formula, space group, system, method, remark, result, measured
GdAlGeH, "P3m1, #156", -, DFT-r2SCAN, -, average volume per atom 16.6 Å³/atom, -
CaBiWO4(AsO4), "I-4, #82", -, DFT-HSE06, -, total magnetic moment per atom 0.00 μB per atom, -
SmAlO3, Pnma, -, DFT-HSE06, 4f moments left out, total magnetic moment per atom 0.00 μB per atom, -
OsGa, "Pm-3m, #221", -, DFT-PBE, -, total magnetic moment per atom 0.00 μB per atom, -
ReF4, "I4/mmm, #139", -, r2SCAN+rVV10, -, maximum local moment m_max 1.33 Bohr magnetons; magnetization 0.00 T; energy change from FM to the most stable non-FM ordering -179 meV per magnetic atom, -
KLiMnSe2, "I-4m2, #119", -, DFT-r2SCAN, -, calculated bandgap energy 2.28 eV, -
Ba2BiMnO6, "Fm-3m, #225", -, DFT-r2SCAN, -, formation energy -2.24 eV/atom, -
HgZnCrCl4, I-4, element: Cr, PBEsol+U+V (U and V by linear response), -, highest PBEsol+U+V on-site magnetic moment 3.43 Bohr magnetons, -
Na3TaS4, I-43m, -, DFT-r2SCAN, -, formation energy -1.32 eV/atom, -
Th(PO4)Br, "P21/c, #14", -, r2SCAN+rVV10, -, average volume per atom 16.0 Å³/atom, -
Cu3S2, Im-3, -, DFT-r2SCAN, -, total magnetic moment per atom 0.00 μB per atom, -
TlSiTe2, P21/c, -, DFT-r2SCAN, -, ρ_calc 5.52 g/cm3; cohesive energy Ec 3.07 eV/atom, -
SrFe2O4, "Ima2, #46", -, r2SCAN+U, -, maximum local moment m_max 3.66 Bohr magnetons; magnetization 0.00 T; energy change from FM to the most stable non-FM ordering -309.7 meV per magnetic atom, -
RbClO4, "C2/m, #12", -, DFT-r2SCAN, -, ρ_calc 3.16 g/cm3; decomposition energy ΔEd (compound minus competing phases) 46 meV atom⁻¹; cohesive energy Ec 2.92 eV/atom, "RbClO4 (orthorhombic, Pnma): density = 3.014 g/cm³ (single crystal)"
BiTaO4, "Cmc21, #36", -, DFT-HSE06, -, calculated bandgap energy 3.97 eV, "BiTaO4 (P-1): band gap = 2.77 eV (powder, UV-visible diffuse reflectance)"
Tl3TaS4, I-43m, -, DFT-HSE06, -, calculated bandgap energy 3.27 eV, optical gap = 2.6 eV (optical transmittance edge)
Li2MgBr4, Cmmm, -, DFT-r2SCAN, -, formation energy -1.73 eV/atom, -
BiTeI, "P3m1, #156", -, HSE06 with spin-orbit coupling, -, Eg (HSE06+SOC) 0.44 eV, -
CaPbFe2O6, "Fm-3m, #225", -, r2SCAN+rVV10, -, average volume per atom 10.9 Å³/atom, -
Pd3TeO6, "P-3m1, #164", -, HSE06+D3, -, calculated bandgap energy 2.21 eV, -
Ni5Ga4, R-3, no spin, DFT-r2SCAN, -, incompressibility 178 GPa, -
Ba2SrV2O8, "R3m, #160", -, DFT-r2SCAN, -, formation energy -3.13 eV/atom, -
CdPdF6, "R-3, #148", -, r2SCAN+rVV10, -, calculated bandgap energy 2.41 eV, -
Al3BO6, "P-1, #2", -, DFT-HSE06, -, calculated direct band gap 7.90 eV, -